Simulation summary

Fe4PdPt3 (space group Cmmm) (-0.5% (010) biaxial strain) was studied in PBE, where its volume equals 14 Å³/atom.
CGe2Si2Ta (space group P3m1) was studied in PET-OMAD-S (machine-learned potential), where its formation energy equals 0.2 eV/atom.
Within HSE06, ZrTiO4 (space group P2/c) is found to have a calculated band gap of 4.3 eV. In experiments on ZrTiO4 (alloy, Pbcn), the band gap is 3.65 eV (diffuse reflectance at room temperature).
Ca2F6Pb (space group P-3m1) (-0.5% (11-20) biaxial strain) was studied in PBE, where its cell parameter a equals 4.005 Å, its lattice parameter c equals 9.787 Å, its density equals 4.878 g/cm³, its nearest-neighbor distance averaged over all atoms equals 2.377 Å, its smallest first-neighbour distance of lead equals 2.517 Å and its longest Pb bond length in the first coordination shell equals 2.621 Å.
Within PBEsol, Sr2TiSnO6 (space group P4/m) is found to have a formation energy of -2.8 eV/atom.
Within r²SCAN+rVV10, NbReS4 (space group P-6m2) is found to have a N(E) within ~0.2 eV of EF of 0.719 states/eV per atom.
Within PBEsol, FePd (space group P-6m2) (using the CoFe cell parameters) (remark: doubtful) is found to have a magnetic moment of 1.0 μ_B/atom. Experiment gives unstrained FePd (alloy, Fm-3m) a saturation moment per atom of 1.685 μB (magnetic induction).
Within PBE+D3(BJ), InTe (space group P6_3/mmc) is found to have a bulk elastic modulus of 23 GPa. As measured, InTe (I4/mcm) has a bulk modulus of 28.7 GPa (high-pressure diffraction).
Within r2SCAN, perovskite CaCsF3 is found to have a lowest zone-center optical phonon frequency (negative if imaginary) of 94.42 cm-1, an average high-frequency dielectric constant of 2.272, a directionally averaged long-wavelength refractive index of 1.507 and a birefringence (ne − no) of 0.000.
A 2D form of Bi3SbSe2Te4 (biaxially strained in plane by +1.5%) was studied in PBE0@PBE, where its calculated lowest direct bandgap equals 2.194 eV.
beta-N4Si3 (at a pressure of 5 GPa) was studied in r2SCAN, where its change in cell volume equals -1.878 %.
ordered Mg0.5Zn0.5O (space group R-3m) (-2% (0001) biaxial strain) was studied in mBJ, where its direction-averaged hole mass mh (harmonic mean) equals 1.465 m_e.
ordered In1.5Al0.5O3 (space group R3) was studied in LDA, where its calculated band gap equals 1.7 eV.
Within LDA, a sheet of InGaSe2 (+0.8% uniaxial strain in its plane, at right angles to a shortest lattice vector) (remark: doubtful) is found to have a VBM depth below vacuum of 6.0 eV.
Al4N5Y (space group I4/mmm) was studied in r2SCAN, where its lowest zone-center optical phonon frequency (negative if imaginary) equals -184.8 cm-1.
A sheet of HfZrSe4 was studied in PBEsol, where its electron affinity equals 5.2 eV.
Within PBE, C3N3Nb4Zr2 (space group P3m1) (using the Ta2Nb4C3N3 cell parameters) is found to have a N(E) within ~0.4 eV of EF of 0.302 states/eV per atom.
MoNb (space group Cmmm) (+1.5% (100) biaxial strain) was studied in PET-OMat-S (machine-learned potential) (remark: without LO-TO splitting), where its highest phonon wavenumber at q = 0 (without LO–TO splitting) equals 220 cm-1.
Within GFN1-xTB (tight binding), ordered W0.75Mo0.25Se2 (space group Pmm2) (+1.5% (010) biaxial strain) (remark: doubtful) is found to have an average electron effective mass of 0.97 m_e.
zinc-blende GaBi (space group F-43m) was studied in r²SCAN+D4, where its calculated band gap equals 0.0 eV.
GeSi2N4 (space group Pm) was studied in GFN1-xTB (tight binding), where its calculated band gap equals 3.7 eV.
Within HSE06, α-ClCs (space group Pm-3m) is found to have a calculated lowest direct bandgap of 6.349 eV. As measured, it has a band gap of 8.3 eV (ClCs type, mostly low-temperature values).
HfZrN2 (space group P-3m1) (P-3m1 order with 38% unlike pairs) was studied in PET-OMat-S (machine-learned potential), where its polycrystalline transverse sound velocity equals 3.691 km/s and its Debye temperature from elastic constants equals 533.9 K.
Ba2O6TiZr (space group P4/mmm) (-1.5% (110) biaxial strain) was studied in PBE, where its perpendicular strain ε⊥ along the (110) normal equals 0.998 %.
Within r2SCAN, Hf2O9Sr3Zr (space group P4/mmm) (using the Sr3ZrTi2O9 cell parameters) is found to have a calculated band gap of 4.2 eV.
tetragonal perovskite BaO3Ti (+1.5% (100) biaxial strain) was studied in LAK, where its direction-averaged hole mass mh (harmonic mean) equals 1.276 m_e, its E_strained − E_unstrained equals 3.087 meV atom⁻¹ and its ⟨σ∥⟩ (tension positive) equals 2.663 GPa.
Within PBE, N3Sc2Y (space group P-3m1) (uniaxial strain ∥ [1-100]: -1.6%) is found to have a cell parameter a of 3.254 Å, a lattice parameter c of 8.076 Å, a density of 4.904 g/cm³, a nearest-neighbor distance averaged over all atoms of 2.286 Å, a smallest first-neighbour distance of yttrium of 2.373 Å and a longest Y bond length in the first coordination shell of 2.387 Å.
Within PBE, O2Si (space group C2/c) (-2.25% biaxial strain in (001), no Poisson relaxation) is found to have an average electron effective mass of 0.53 m_e. As measured, O2Si (amorphous) has an electron mass of 0.5 m_e (film, tunnelling effective mass, thermally grown thin oxide, Fowler-Nordheim tunnelling).
Within PBEsol0, HfO4Sn (space group Pmma) is found to have a calculated band gap of 5.4 eV.
NaLiMg2F6 (space group Amm2) (at 5 GPa) was studied in PBEsol, where its average electron effective mass equals 0.57 m_e.
inverse spinel Mg2SnO4 (space group Imma) (+1.5% shear strain between [010] and [001]) was studied in LAK (remark: doubtful), where its direction-averaged hole mass mh (harmonic mean) equals 2.211 m_e.
MgO3Zn2 (space group P3m1) (-3% biaxial strain in (0001), no Poisson relaxation) was studied in rigid-ion Morse (force field), where its lowest zone-center optical phonon frequency (negative if imaginary) equals 48.44 cm-1.